Formula; Space group; System; Functional; Calculated band gap E_g [eV]; expt.
W4SeTe7; Pm; +1.6% uniaxial strain along [100]; HSE06@PBE; 1.12; -
hexagonal Ag3Cd3Mg2; P-6m2; [1-100] axis strained by +1.6%, remaining dimensions unchanged; DFT (LDA); 0.00; -
monoclinic ordered Cd0.4Hg0.6Se0.4Te0.2S0.4; Pm; pressurized to 3 GPa; r2SCANh; 0.55; -
hexagonal CaCu6LaSc; P6/mmm; -; hybrid DFT (HSE06); 0.00; -
1T-HfS2; P-3m1; +2% strain applied along the [0001] axis; HSE12; 2.24; unstrained HfS2 (1T layered, P-3m1): band gap = 2.0 eV
trigonal NbS2Se2V; P-3m1; spin-unpolarized; LDA (VWN); 0.00; -
3R-WS2; R3m; +3% shear strain between [1-100] and [11-20]; TASK; 1.49; unstrained WS2 (3R, R3m): optical gap = 2.07 eV
triclinic C3H5N9; P-1; -1.5% equibiaxial strain in (001); r2SCAN+D3(BJ); 3.54; -
tetragonal CdPb2S4Sn; P4mm; +1.5% equibiaxial strain in (001); hybrid DFT (HSE06); 0.46; -
rhombohedral AgCl6Cu; R-3; -; PBEsol+U; 0.00; -
trigonal Hg3Mg3Se4Te2; P3m1; -; r2SCAN0; 1.22; -
GaIn4AsP4; R3m; -; DFT (PBEsol); 0.41; -
HfAl2F8; C2/m; -; DD-RSH-CAM; 5.83; -
tetragonal BiIn4S3; I4/mmm; pressurized to 1.5 GPa; hybrid DFT (HSE06); 0.00; -
hexagonal NiO3Sr; P63mc; -0.75% equibiaxial strain in (11-20); hybrid DFT (HSE06); 3.05; -
rhombohedral Cl6K2ScTl; R3; -; r2SCANh; 4.71; -
rhombohedral ordered AlP0.2As0.8; R-3m; +3.6% strain applied along the [0001] axis; hybrid DFT (HSE06); 0.00; -
monoclinic ordered Sr0.5Ca0.5PdSn2Si; C2; keeping the SrCaPd2Ga4Si2 lattice; HSEsol; 0.00; -
C24H15F6O8BiS8; P-1; -; revM06; 2.08; -
tetragonal N2V2WZr; I-4m2; -; HSE12s; 0.00; -
CrB-type BNb; -; [100] axis strained by +2%, remaining dimensions unchanged; DFT (PBEsol); 0.00; unstrained BNb (Cmcm): band gap = 0 eV (a metal, no gap)
tetragonal BaCa2FInO4; I4/mcm; keeping the BaCa2GaO4F lattice; optPBE-vdW; 3.53; -
orthorhombic Fe8MnNiPd2; Pmm2; +2.4% strain applied along the [001] axis; hybrid DFT (HSE06); 0.00; -
rhombohedral ordered BeZnS0.5Te1.5; R3m; -; hybrid DFT (HSE06); 1.70; -